DFT results

Compound	Symmetry	System	observed	Theory	Remark	Result
tetragonal Nb₂MoCo	P4/mmm	under uniaxial strain of +2.4% in the [001] direction	-	LDA	-	density of states within about 0.2 eV of the Fermi level 1.020 states/eV per atom; mean Fermi velocity 2.893 10⁵ m/s; largest spin moment on one atom 0.000 μB
orthorhombic iron digermanide	Fmmm	-	-	r2SCAN	-	energy of formation 0.10 eV per atom
TaCu	Cmcm	on the lattice of TaIr	-	r2SCAN+rVV10	-	density of states within about 0.2 eV of the Fermi level 1.083 states/eV per atom; mean Fermi velocity 2.573 10⁵ m/s
NbNi4Ga	P-1	-	-	r2SCAN+rVV10	doubtful: the average over energy may be far from the value at the Fermi level itself, and can even change the other way	density of states within about 0.4 eV of the Fermi level 0.647 states/eV per atom
β-zirconium molybdate	-	uniaxially strained by -2.4% along [010], zero transverse strain	-	PBEsol	-	static permittivity 13.6
orthorhombic tellurium dioxide	Fdd2	biaxially strained by +3% in the (001) plane, cell otherwise fixed	unstrained TeO2 (alpha, tetragonal paratellurite, P41212): electronic permittivity = 5.38 (single crystal, along c, 300 K, FT-IR reflectance); unstrained TeO2 (phase not stated): refractive index = 2.26 (at 633 nm, circularly polarised light)	PBEsol	-	lowest optical phonon at the zone centre (negative if imaginary) 130.2 cm⁻¹; mean electronic relative permittivity 4.932; long-wavelength refractive index (mean over directions) 2.221
rhombohedral carbon dioxide	R3̄c	at a pressure of 3 GPa	CO2 (alpha-CO2 (cubic), Pa-3): highest zone-centre phonon = 2344 cm⁻¹ (film, 65 K, infrared transmission spectroscopy)	PET-OMAD-S+D3(BJ) (machine-learned potential)	without LO-TO splitting	top optical phonon 2399 cm⁻¹
tetragonal Nb₂MoZn	P4/mmm	-	-	r2SCAN	-	lattice constant a 3.282 Å; lattice constant c 6.092 Å; density 8.787 g/cm³; mean distance to the nearest neighbour 2.771 Å; shortest distance from Mo to its first shell of neighbours 2.766 Å; longest distance from Mo to its first shell of neighbours 3.282 Å